Formula & Symmetry & Case & Method & Remark & Result & experiment \\
\hline
CaHgAs & P6$_{3}$/mmc, No. 194 & - & DFT (PBEsol) & doubtful: the cell is unstable against strain in DFT & C11 54.82 GPa; C12 114.4 GPa; C13 24.16 GPa; C33 47.62 GPa; C44 23.65 GPa & - \\
Pb$_{2}$ZrHfO$_{6}$ & P4/mmm, No. 123 & constrained to the Pb$_{2}$ZrTiO$_{6}$ lattice & DFT (PBE) & - & electron effective mass 0.26 m_e & - \\
MnCr$_{2}$S$_{4}$ & C2/m, No. 12 & uniaxially strained by +2.4% along [010], zero transverse strain & PW91+U & - & highest spin magnetic moment among all atomic sites 4.371 μB & unstrained MnCr2S4 (Fd-3m): ordered moment = 4.7 μB (powder, for Mn, 4.2 K, neutron diffraction) \\
cuprite-type Ag2O & Pn-3m & - & DFT (LDA) & - & lowest ω$_{opt}$(Γ) (< 0 if imaginary) 40.21 cm-1 & - \\
NaBiO$_{2}$ & R$\bar{3}$m, No. 166 & - & SevenNet-0 (machine-learned potential) & - & VRH shear modulus G 30.11 GPa; modulus of elasticity (Hill average) 77.56 GPa; C11 122.3 GPa; C12 41.42 GPa; C13 33.60 GPa; C33 93.16 GPa & - \\
Mo$_{2}$SSe$_{3}$ & P3m1, No. 156 & +1% equibiaxial strain in (0001) & r2SCAN+D3(BJ) & - & cell volume per atom 20.1 Å3/atom & - \\
Sr$_{3}$SnI$_{8}$ & P3m1, No. 156 & - & rev-vdW-DF2 & - & cell volume per atom 44.0 Å3/atom & - \\
Sr$_{2}$Mn$_{2}$O$_{5}$ & Pbam, No. 55 & - & DFT (r2SCAN) & not the ground state & magnetic moment 0.89 μ_B/atom & - \\
SSeTeZn3 & Imm2, No. 44 & - & PET-OMAD-S (machine-learned potential) & - & formation energy from the elements -0.60 eV/atom & - \\
YIn$_{2}$GaO$_{6}$ & R3, No. 146 & - & MACE-MPA-0 (machine-learned potential) & - & lowest ω$_{opt}$(Γ) (< 0 if imaginary) 122.0 cm-1 & - \\
VRu$_{2}$O$_{6}$ & C2/c, No. 15 & - & PBE+U & - & highest spin magnetic moment among all atomic sites 1.520 μB & - \\
gamma-Nb$_{5}$Si$_{3}$ & - & - & DFT (r2SCAN) & doubtful: it includes the strain energy of another functional's geometry & formation energy from the elements -0.61 eV/atom & Nb5Si3 (I4/mcm): formation enthalpy = -0.669 eV per atom (give or take 0.025, at 298 K) \\
hcp Ru & P63/mmc & +1.12% shear strain between [0001] and [1-100] & GFN1-xTB (tight binding) & - & lowest ω$_{opt}$(Γ) (< 0 if imaginary) 157.7 cm-1 & - \\
Al$_{2}$Ga$_{2}$P$_{3}$As & Pm, No. 6 & - & DFT (LDA) & - & calculated electronic band gap 1.11 eV & - \\
Hg$_{5}$Se$_{4}$Te & I$\bar{4}$m2, No. 119 & +1% [100] uniaxial strain & DFT (PBEsol) & - & unit-cell edge length c 30.65 Å; mass density 7.961 g/cm^3; average nearest-neighbor distance 2.684 Å; d$_{min}$(Se–first shell) 2.669 Å; distance from Se to its farthest first-shell neighbor 2.679 Å; average transverse strain -0.371 % & - \\
Pd$_{6}$AlBBi & P$\bar{6}$, No. 174 & -3.6% [0001] uniaxial strain & DFT (PBEsol) & - & electronic DOS in a window of about ±0.2 eV centered on the Fermi energy 0.326 states/eV per atom; total energy per atom referenced to zero strain 8.147 meV atom⁻¹; uniaxial stress (tension positive) -5.011 GPa & - \\